Calculated properties

crystal; symmetry; system; observed; functional; remark; result
MgCeSn; I4/mmm; +1% biaxial strain in the (100) plane; -; LDA+SOC; -; total magnetic moment per atom 0.27 Bohr magnetons per atom
KMgTlF4; I4mm; -; -; r²SCAN; without LO-TO splitting; top zone-centre optical mode 465 1/cm
IrNi; Pm-3m; on the lattice of IrAl; -; LDA; -; "N(E) within ~0.2 eV of EF 1.412 states/eV per atom; mean carrier speed at the Fermi energy 3.552 10⁵ m/s; maximum site-projected spin moment 0.000 μ_B"
hcp gold; P6₃/mmc, #194; uniaxial [11-20] strain of -1%; -; GGA-PBEsol; without LO-TO splitting; top zone-centre optical mode 145 1/cm
AuKRbAs; P2₁/m, #11; under biaxial strain of -1.5% in the (010) plane; -; GGA-PBEsol; -; V/N 29.8 Å3/atom
Ni₃Hf; Pm-3m, #221; in the HfIr₃ lattice; -; r²SCAN; -; "mean carrier speed at the Fermi energy 1.986 10⁵ m/s; maximum site-projected spin moment 0.000 μ_B"
Hf2Al; I4/mcm; -; -; PET-OMat-S (machine-learned potential); without LO-TO splitting; top zone-centre optical mode 406 1/cm
Ti3Pd; I4/mmm; -; -; PET-MAD-S 1.6 (machine-learned potential); -; heat of formation -0.26 eV per atom
ZnPtTi₄; Cmmm, #65; -; -; PET-OMAD-S (machine-learned potential); without LO-TO splitting; top zone-centre optical mode 316 1/cm
Ba2CuNiGe6; Amm2; -; -; HSE; -; heat of formation -0.40 eV per atom
CuLaS₂; Pmma, #51; -; CuLaS2 (P21/c): volume = 20.70 Å³/atom (diffraction); r²SCAN; -; V/N 24.8 Å3/atom
YTeBr; Pmmn; +1% biaxial strain in the (001) plane; -; r2SCAN+D3(BJ); -; calculated Eg (direct) 1.876 eV
LiCu2VSe4; P-42m; -; -; mBEEF; -; V/N 24.2 Å3/atom
Cd₂Be₂Se₃S; Cm, #8; -; -; GGA-PBEsol; -; calculated electronic band gap 1.46 eV
TeSe₃O; P1, #1; +2% equibiaxial strain in (010), other strain components zero; -; HSE; -; wavenumber of the lowest-lying optical phonon at the Brillouin zone centre (negative if imaginary) 29.29 1/cm
Au₂SrBaP₂; Imm2, #44; -; -; GGA-PBEsol; -; "theoretical density 7.957 g/cm³; ⟨dNN⟩ 2.753 Å; a 4.323 Å; b 17.51 Å; unit-cell parameter c 7.510 Å; mean distance d_avg of the 12 nearest atoms from the Ba site 3.334 Å"